Simulation summary

With MS2, we obtain for a 2D sheet of hexagonal BN (P-6m2) (3 layers thick) an electron affinity (EA) of 1.02 eV. As measured, BN (cubic, F-43m) has an electron affinity of -0.3 eV.
With DFT (PBE), we obtain for the (100) facet of tetragonal YScPb intermetallic (I4/mmm) (4.5 Å thick) a workfunction of 3.31 eV.
With DFT-LDA, we obtain for rhombohedral Sn2CGe (11-20) (R3m) (5.9 Å thick) a computed E_g (direct) of 0.369 eV.
With TPSS, we obtain for the (111) surface of antifluorite Li2S (Fm-3m) (13.2 Å film) an electron affinity (EA) of 0.96 eV.
Calculations on MgZn4S5 (Imm2) with r²SCAN+D3(BJ)-ATM yield a m_e* of 0.21 mₑ.
With r2SCAN meta-GGA, we obtain for rhombohedral GaAl3As3Bi (11-20) (R3m) (10.3 Å thick) a computed bandgap of 0.65 eV.
Calculations on a neutral Mo-on-Hf antisite in HfZrWMo3 (R3m) (24-atom cell) with r2SCAN meta-GGA yield a density of states within about 0.4 eV of the Fermi energy of 0.546 states/eV per atom.
Calculations on TiNb2Al9 (C2/m) with PET-OMAD-S (machine-learned potential) yield a formation enthalpy of -0.41 eV atom⁻¹.
Calculations on Hf on the Zr site (site 4 of 4) in monoclinic Zr2As3P (Pm) (with 12.5% hafnium) with DFT (PBE) yield a unit-cell parameter a of 6.770 Å, a lattice parameter b of 3.666 Å, a unit-cell parameter c of 9.033 Å, an average distance from the impurity site to the 9 nearest atoms of 2.827 Å and a relative change in volume per atom of -0.197 %.
Calculations on monoclinic Fe2NiC (iron nickel carbide) (Cc) with DFT (PBEsol) yield a density of states within about 0.4 eV of the Fermi energy of 0.921 states/eV per atom, a spin polarization around the Fermi energy of -38.42 %, a largest local spin magnetic moment μ_spin of 1.550 Bohr magnetons and a Ni3C–Fe3C mixing energy (R-3c endmembers as reference) of 42.76 meV atom⁻¹.
Calculations on the (100) facet of tetragonal TiCuAl4 intermetallic (P4/nmm) (8.1 Å thick) with DFT-LDA yield a density of states within about 0.2 eV of the Fermi energy of 0.532 states/eV per atom.
With DFT (PBEsol), we obtain for a neutral Hf monovacancy (site 1 of 2) in monoclinic Hf4ZrN5 (hafnium zirconium nitride) (C2/m) (30-atom host supercell) a density of states within about 0.4 eV of the Fermi energy of 0.243 states/eV per atom.
Calculations on the (0001) surface of hcp Ag (P63/mmc) (19.1 Å film) with DFT (PBE) yield a density of states within about 0.2 eV of the Fermi energy of 0.296 states/eV per atom.
Calculations on rhombohedral GeTe with DFT (PBE) yield a unit-cell parameter a of 4.226 Å, a unit-cell parameter c of 10.93 Å, a volumetric mass density of 5.903 g/cc, an average nearest-neighbor distance of 2.851 Å and a minimum atomic pair distance r_min of 2.851 Å. Experimentally, it has a = 4.156, c = 10.663 Å (rhombohedral) and a density of 6.2 g/cm³ (approximate).
With B3LYP, we obtain for neutral interstitial I in cubic TlI (32-atom host supercell) (remark: doubtful: the k-mesh, or the interpolation on it, may be too coarse) a computed widest band gap in the vicinity of the Fermi level of 0.943 eV and a computed energy gap between occupied and unoccupied states of 0.943 eV. Experimentally, undoped TlI (Cmcm) has a band gap of 2.8 eV.
Calculations on cubic InGa3Sb4 (indium gallium antimonide) (P-43m) with rev-vdW-DF2 yield a formation enthalpy of -0.10 eV atom⁻¹.